Computed values

Al2TeS4 (C2/m)
functional: rev-vdW-DF2
remark: without LO-TO splitting
maximum zone-center phonon frequency (no LO-TO splitting): 518 1/cm

Cs2SrZnI2Br4 (I4/mmm)
functional: vdW-DF-cx
lowest optical phonon frequency at Γ (imaginary shown as negative): -32.45 1/cm

CsNaLi2Se2 (P4mm)
functional: mBEEF
hole conductivity effective mass (directional harmonic mean): 1.038 mₑ

LaCuP (P63/mmc), at the lattice parameters of LaRhP
functional: WC
remark: doubtful: the average over energy may be far from the value at the Fermi level itself, and can even change the other way
mean density of states in a window of roughly ±0.2 eV centred on EF: 0.816 states/eV per atom

Ta6CN5 (Amm2)
functional: DFT-PBEsol
lowest optical phonon frequency at Γ (imaginary shown as negative): 139.4 1/cm
total EPC strength λ: 0.241
conduction-electron mean free path at 300 K: 15.17 nm

AgAuSn (F-43m)
functional: DFT-PBEsol
E_f: -0.08 eV per atom

VNb3C2N2 (P3m1)
functional: DFT-r2SCAN
phonon-limited basal-plane resistivity at 300 K: 31.40 μΩ·cm
phonon-limited resistivity along the c axis at 300 K: 78.40 μΩ·cm
total EPC strength λ: 0.599
conduction-electron mean free path at 300 K: 3.163 nm

ZrTaMo2 (Fm-3m)
functional: DFT-r2SCAN
density: 11.02 g/cm3
mean NN distance: 2.832 Å
a-axis lattice constant: 6.539 Å
average of the 8 shortest interatomic distances from the Mo site: 2.832 Å

MgTiIrAl (F-43m), biaxially strained by +0.8% in the (001) plane
functional: DFT-PBEsol
E_strained − E_unstrained: 0.960 meV atom⁻¹
average in-plane stress (tensile positive): 1.352 GPa

KTl2TaO4 (Cm)
functional: DFT-HSE06
computed Eg (direct): 4.112 eV

tetragonal zircon BiVO4 (I41/amd), +0.8% strain applied along the [100] axis
functional: DFT-HSE06
V/N: 14.3 Å³/atom
measured: unstrained BiVO4 (I41/amd): volume = 14.63 Å³/atom (diffraction)

Ag2CaPbBr6 (R3)
functional: LC-ωPBE+SOC
Voigt–Reuss–Hill shear modulus: 6.11 GPa
Hill-averaged Young's modulus: 17.15 GPa
C11: 37.20 GPa
C12: 25.19 GPa
C13: 25.78 GPa
C33: 36.65 GPa